When the (100) surface of TiVO4 (space group I-4m2) (5.7 Å film) is calculated with GGA-PBEsol (remark: doubtful: it includes the strain energy of another functional's geometry), the surface formation energy is 0.71 J/m2.

We ran GGA-PBE on a (11-20)-oriented surface of CdSe2Zn (space group #160) (8.3 Å film) and found that its computed band gap Eg is 1.63 eV. Measurements on bulk CdSe2Zn (alloy, F-43m) find a band gap of 2.1 eV (experimental value quoted from Adachi's 2009 compilation).

We ran PBE+D3(BJ) on a thin (001)-oriented layer of AuO2 (about 7 Å thick) and found that its computed band gap Eg is 0.00 eV.

When a neutral vacancy on the In sublattice (V_In) in CdIn4O8Zn (space group #216) (28-atom cell, from the pure elements) is calculated with PBE+D3 (remark: doubtful: it includes the strain energy of another functional's geometry), the E_form is 8.37 eV.

We ran rVV10 on a neutral W vacancy (next to 6 S) in W2Mo2S5Se3 (space group P3m1) (48-atom cell) (remark: doubtful) and found that its total spin moment per cell is 0.263 μ_B and its largest atomic spin magnetic moment is 0.030 μ_B.

When Cd-site In (In_Cd) in CdMg3S4 (space group #160) (under -1.5% of biaxial strain in the (111) plane, 1 in 4) is calculated with HSE (remark: doubtful), the total spin moment per cell is 0.957 μ_B.

When SiGeO4 (space group Cmmm) is calculated with MACE-MPA-0 (machine-learned potential), the volume per atom is 8.9 A^3/atom.

We ran r2SCAN+D3(BJ) on the (11-20) surface of AlB2P2As (space group P3m1) (5.2 Å film) and found that its work function φ is 5.45 eV.

We ran GGA-PBEsol on Al-site Zn (Zn_Al) (site 2 of 3) in Al3GeHf8 (space group #89) (1 in 6) and found that its energy of substitution is 0.53 eV.

When Ti3TaNb2C6 (space group P2/m) is calculated with GGA-PBEsol, the formation energy is -0.83 eV atom⁻¹.

We ran GGA-PBE on a (010)-oriented surface of CdCl4Na2 (space group #55) (11.8 Å film) (remark: doubtful: it includes the strain energy of another functional's geometry) and found that its surface formation energy is 0.18 J/m2.

We ran r2SCAN+rVV10 on P2TaTi (space group #123) and found that its density of states within about 0.4 eV of the Fermi energy is 0.579 states/eV per atom.